{"compound": "tetragonal WO₃", "space_group": "P4/nmm", "system": "+1.5% shear, axes [001] and [110]", "method": "DFT-PBE", "computed band gap [eV]": 0.58, "measured": "unstrained WO3 (P21/c): band gap = 2.7 eV (indirect)"}
{"compound": "Ge₂S₂TeSe", "system": "atomically thin sheet, strained +0.8% along both in-plane axes", "method": "DFT (r2SCAN)", "computed band gap [eV]": 0.00}
{"compound": "monoclinic In₄PAs₃", "space_group": "Pm", "method": "PET-OMAD-S (machine-learned potential)", "lowest optical phonon at the zone centre (negative if imaginary) [cm⁻¹]": 39.77}
{"compound": "cubic RbO₄I", "space_group": "F4̄3m", "method": "DFT-PBE", "volume [Å³/atom]": 26.0, "measured": "RbO4I (I41/a): volume = 19.04 Å³/atom (diffraction)"}
{"compound": "orthorhombic InAlAsSb", "space_group": "Pmm2", "method": "GW (G0W0@PBE)", "computed smallest direct gap [eV]": 0.830}
{"compound": "trigonal Ge₃Si", "space_group": "P3m1", "system": "-1.5% isotropic strain within the (0001) plane", "method": "DFT-PBEsol", "strain normal to the (0001) plane [%]": 0.557}
{"compound": "rhombohedral GeSb₂S₄", "space_group": "R3̄m", "system": "ε_biax = +1% in the (0001) plane, all other strains zero", "method": "DFT (LDA)", "computed band gap [eV]": 0.00}
{"compound": "orthorhombic Ba₂SrTi₃O₉", "space_group": "Pmm2", "system": "ε_[100] = +0.5%, uniaxial", "method": "DFT (r2SCAN)", "lattice constant a [Å]": 3.979, "lattice constant b [Å]": 11.87, "lattice constant c [Å]": 4.012, "density [g/cm³]": 5.696, "mean distance to the nearest neighbour [Å]": 2.092, "shortest distance from Ba to its first shell of neighbours [Å]": 2.788}